We ran PBEsol on CaPbTe2 in R-3m (remark: without LO-TO splitting) and found that its top zone-centre optical mode is 176 cm^-1.
We ran optPBE-vdW on HgZnSSe in R3m (-1.5% biaxial strain in the (0001) plane) (remark: without LO-TO splitting) and found that its top zone-centre optical mode is 276 cm^-1.
We ran r2SCAN on Y2GeO5 (yttrium oxyorthogermanate) in Cmc21 ((001) plane strained biaxially by +2%) (remark: without LO-TO splitting) and found that its top zone-centre optical mode is 814 cm^-1.
We ran r²SCAN+D4 on RbAgH2I4 in I222 (remark: without LO-TO splitting) and found that its top zone-centre optical mode is 712 cm^-1.
When Cd5SSe4 in R3m is calculated with PET-OMAD-S (machine-learned potential) (remark: without LO-TO splitting), the top zone-centre optical mode is 272 cm^-1.
When Ti7Mo in P4/mmm is calculated with PET-OMat-S (machine-learned potential) (remark: without LO-TO splitting), the top zone-centre optical mode is 233 cm^-1.
When Sn3Pb3Si2 in P3m1 ((0001) plane strained biaxially by +0.5%) is calculated with PET-OMat-S (machine-learned potential) (remark: without LO-TO splitting), the top zone-centre optical mode is 388 cm^-1.
When TiRh2Al3 in Pm is calculated with PBEsol (remark: without LO-TO splitting), the top zone-centre optical mode is 420 cm^-1.
We ran HSE06 on La3SbTe2 in Immm (remark: without LO-TO splitting) and found that its top zone-centre optical mode is 154 cm^-1.
When InAlPBi in Pmc21 is calculated with PET-OMat-S (machine-learned potential) (remark: without LO-TO splitting), the top zone-centre optical mode is 360 cm^-1.
We ran PBEsol on Cs2InScS4 in P-3m1 (at the lattice parameters of Rb2InScS4) (remark: without LO-TO splitting) and found that its top zone-centre optical mode is 343 cm^-1.
We ran PET-MAD-S 1.6 (machine-learned potential) on zinc-blende BP in F-43m (-0.8% uniaxial strain along [001]) (remark: without LO-TO splitting) and found that its top zone-centre optical mode is 809 cm^-1. As measured, unstrained BP (zinc blende, F-43m) has a highest zone-centre phonon of 794 cm⁻¹ (300 K, Raman scattering).
When GaInF4 in C2/c is calculated with HSE06 (remark: without LO-TO splitting), the top zone-centre optical mode is 597 cm^-1.
When SiO2 (silica) in Cc ((010) plane strained biaxially by -0.8%) is calculated with PBEsol (remark: without LO-TO splitting), the top zone-centre optical mode is 1222 cm^-1. Experiment gives unstrained SiO2 (P42/mnm) a highest zone-centre phonon of 966.2 cm⁻¹ (Raman).
When γ-nitrogen (N) is calculated with rVV10 (remark: without LO-TO splitting), the top zone-centre optical mode is 2317 cm^-1. As measured, N2 (Pa-3) has a highest zone-centre phonon of 2328 cm⁻¹ (Raman).
We ran PET-OMAD-S+D3(BJ) (machine-learned potential) on Cd3Hg2Se5 in R3m (remark: without LO-TO splitting) and found that its top zone-centre optical mode is 199 cm^-1.